Calculations on CaGeO₈P₂ (C2/m) with r²SCAN yield a mean atomic volume of 11.5 Å³/atom. As measured, CaGeO8P2 (C2/c) has a volume of 11.48 Å³/atom (293 K, diffraction).
Calculations on inverse perovskite InNTi₃ with r²SCAN yield a mean atomic volume of 14.7 Å³/atom.
With HSEsol, we obtain for AlFe₆GaSi₄ (I4/mmm) a mean atomic volume of 10.2 Å³/atom.
Calculations on GaNV₂ (R3̄m) with PET-OMat-S (machine-learned potential) yield a mean atomic volume of 12.1 Å³/atom.
Calculations on Mo₂Ta₃ (R3̄m) with r²SCAN yield a mean atomic volume of 16.9 Å³/atom.
Calculations on BiIn₂O₆Sb (R3) with LDA yield a mean atomic volume of 14.1 Å³/atom.
Calculations on In₃Ir₂Ta₃ (P6̄2m) with LDA yield a mean atomic volume of 17.7 Å³/atom.
Calculations on Ni₂SbSn (P6̄m2) (+1.2% biaxial strain in the (0001) plane) with r²SCAN yield a mean atomic volume of 17.2 Å³/atom.
Calculations on Al2O3 (R3m) (+1.5% biaxial strain in the (0001) plane) with rigid-ion Morse (force field) yield a mean atomic volume of 9.0 Å³/atom. As measured, unstrained Al2O3 (R-3c) has a volume of 8.50 Å³/atom (diffraction).
With BEEF-vdW, we obtain for MoCo2B4 (Immm) a mean atomic volume of 8.3 Å³/atom. When MoCo2B4 (Immm) is measured, the volume is 8.34 Å³/atom (diffraction).
With rVV10, we obtain for HfPtS₅SeSn (P1) a mean atomic volume of 23.1 Å³/atom.
With r²SCAN, we obtain for rubidium phosphide (P6/mmm) a mean atomic volume of 55.2 Å³/atom.